Simulation summary

Crystal & Symmetry & System & Functional & Remark & Result & experimental value \\
\hline
Ru6GeAs & R-3m & - & DFT (PBEsol) & - & lattice parameter along the a axis 4.256 Å; cell parameter along the c axis 21.16 Å; density 11.31 g cm⁻³; average nearest-neighbor distance 2.489 Å & - \\
monoclinic HfSe$_8$Ti$_2$Zr & Pm, no. 6 & - & DFT (PBE) & doubtful & hole effective mass (harmonic mean over directions) 0.334 m_0 & - \\
orthorhombic Ca$_3$F$_8$Zn & Cmmm, no. 65 & - & PBE+U & - & CBM effective mass 0.60 m_0 & - \\
trigonal Al$_4$SSe$_2$Te & P3m1, no. 156 & - & PBE+D3(BJ) & - & density 3.511 g cm⁻³; average nearest-neighbor distance 2.473 Å; lattice parameter along the a axis 3.772 Å; cell parameter along the c axis 16.34 Å; mean distance d$_{avg}$ of the 4 nearest atoms from the Al site 2.499 Å & - \\
orthorhombic GeO$_6$Si$_2$ & C222, no. 21 & -1.6% isotropic strain within the (001) plane & SevenNet-0 (machine-learned potential) & - & ΔE vs. the undeformed cell 2.805 meV/atom; half-trace of the in-plane stress tensor (compression negative) -1.874 GPa & - \\
trigonal C$_2$Ge$_2$Si$_3$Ta & P3m1, no. 156 & - & PET-MAD-S 1.6 (machine-learned potential) & - & bulk modulus B 122 GPa & - \\
EuGe2-type CaSi$_2$ & - & - & DFT (PBE) & - & atomic volume 21.6 A^3/atom & volume 22.25 Å³/atom (diffraction) \\
tetragonal Ga$_2$LaO$_6$Y & P4/mmm, no. 123 & P = 3 GPa & rSCAN & - & computed E$_g$ (direct) 3.635 eV & - \\